Computed values

| compound | space group | theory | compression modulus [GPa] | experimental value |
|---|---|---|---|---|
| Y2N | R-3m | r2SCAN+D4 | 81 | - |
| scheelite-type CaWO4 | - | r²SCAN | 85 | bulk modulus 77 GPa (scheelite, powder, high-pressure X-ray diffraction) |
| Mg5Au2Cd4 | C2/m | r²SCAN | 60 | - |
| Co2As2O5 | Pccn | r2SCAN+U | 93 | - |
| LiBaAs | P-6m2 | r2SCAN+rVV10 | 38 | - |
| Sr7CuZr8(BO3)16 | P1 | GGA-PBEsol | 97 | - |
| NiTi4S8 | C2/m | r²SCAN | 65 | - |
| Cr5SiB2 | I4/mcm | r²SCAN | 165 | - |
| La4Au3Ge | Pmm2 | r²SCAN | 67 | - |
| tetradymite-type Hf2PTe2 | - | r2SCAN+D4 | 40 | - |
| CaIn2Se4 | R-3m | r2SCAN+rVV10 | 33 | - |
| RaPtSi3 | I4mm | r²SCAN | 71 | - |